Computed values

formula	symmetry	functional	theoretical G0W0 band gap [eV]	experiment
AgPF$_{6}$	Fm$\bar{3}$m	G0W0@r2SCAN	8.18	-
LiGe$_{2}$N$_{3}$	Cmc2$_{1}$	G0W0@r2SCAN	4.82	optical gap = 3.9 eV (at room temperature, by diffuse reflectance, on a powder)